Calculations on CsNaS (P4/nmm) (at a pressure of 0.5 GPa) with HSE06@PBE yield a theoretical band gap of 3.7 eV.
Calculations on rutile tin(IV) oxide (P4<sub>2</sub>/mnm) (relaxed from the Pnnm structure) with hybrid DFT (HSE06) yield a theoretical band gap of 2.7 eV. When it is measured, the band gap is 3.64 eV.
With r²SCAN+D3(BJ), we obtain for SrGaSiH (P3m1) a theoretical band gap of 0.7 eV.
Calculations on LiBeAs (P4/nmm) with PBE0@PBE yield a theoretical band gap of 2.3 eV.
With DFT (PBEsol), we obtain for rock-salt calcium monoselenide (under uniaxial strain of +1.5% in the [001] direction) a theoretical band gap of 1.9 eV. Experimentally, unstrained CaSe (NaCl type, Fm-3m) has a band gap of 3.85 eV (single crystal, 2 K, indirect, X conduction band to Gamma valence band).
Calculations on ordered Mg<sub>0.5</sub>Cd<sub>0.5</sub>Se (R3m) with HSE06@PBE yield a theoretical band gap of 2.2 eV.
With DFT (r2SCAN), we obtain for Cs2TeI6 (Fm-3m) (at 1.5 GPa) a theoretical band gap of 1.4 eV. As measured, Cs2TeI6 (Fm-3m) at ambient pressure has an optical gap of 1.59 eV (approximate, UV-visible diffuse reflectance).
With WC, we obtain for rock-salt burnt lime (Fm-3m) (at a pressure of 20 GPa) a theoretical band gap of 3.4 eV. When CaO (NaCl type, Fm-3m) at ambient pressure is measured, the band gap is 7.0 eV (approximate value).
Calculations on ScAgSe<sub>2</sub> (P-3m1) with GLLB-SC yield a theoretical band gap of 1.5 eV.
With DFT (PBE), we obtain for ordered AlP<sub>0.5</sub>Sb<sub>0.5</sub> (P-4m2) (at a pressure of 4 GPa) a theoretical band gap of 0.6 eV.
Calculations on ordered ZnS<sub>0.5</sub>Se<sub>0.5</sub> (P3m1) with GW (G₀W₀@PBE) yield a theoretical band gap of 2.7 eV.
With DFT (PBE), we obtain for LiNO₃ (R3̄c) a theoretical band gap of 3.1 eV.
With DFT (PBE), we obtain for B<sub>2</sub>AsSb (R3m) (at a pressure of 8 GPa) a theoretical band gap of 0.6 eV.
Calculations on wurtzite BeO (P63mc) with HSE06@PBE yield a theoretical band gap of 9.5 eV. As measured, it has a band gap of 10.59 eV (wurtzite).
With HSE06@PBE, we obtain for ordered In<sub>0.5</sub>Al<sub>0.5</sub>P<sub>0.5</sub>As<sub>0.5</sub> (P3m1) ((0001) in-plane biaxial strain of -0.75%) a theoretical band gap of 2.0 eV.
Calculations on ordered AlAs<sub>0.5</sub>P<sub>0.5</sub> (P-4m2) (superlattice with 4/4 periodicity) with r²SCANh yield a theoretical band gap of 2.2 eV.
With GW (G₀W₀@PBE), we obtain for ordered Ge<sub>0.25</sub>Si<sub>0.75</sub> (P-4m2) ((001) in-plane biaxial strain of -1.6%) a theoretical band gap of 0.6 eV.
With DFT (PBE), we obtain for NbAlC<sub>2</sub> (P3m1) a theoretical band gap of 0.0 eV.
With GW (G₀W₀@PBE), we obtain for antifluorite dirubidium selenide (Fm-3m) a theoretical band gap of 3.3 eV.
With HSE06@PBE, we obtain for magnesium thioindate (MgIn<sub>2</sub>S<sub>4</sub>) (Fd-3m) a theoretical band gap of 2.7 eV.
Calculations on Ba<sub>2</sub>CaN<sub>2</sub> (I4/mmm) with TPSS yield a theoretical band gap of 0.0 eV.
With DFT (LDA), we obtain for rock-salt caesium fluoride ((001) in-plane biaxial strain of -3%) a theoretical band gap of 5.2 eV. Measurements on unstrained CsF (Fm-3m) find a band gap of 9.9 eV.
Calculations on CdCl2-type cadmium dibromide (R-3m) (at a pressure of 4 GPa) with PBE+D3(BJ) yield a theoretical band gap of 2.7 eV. In the lab, CdBr2 (R-3m) at ambient pressure shows a band gap of 4.5 eV.
Calculations on ordered HgSe<sub>0.25</sub>S<sub>0.75</sub> (P-43m) with DFT (PBEsol) yield a theoretical band gap of 0.0 eV.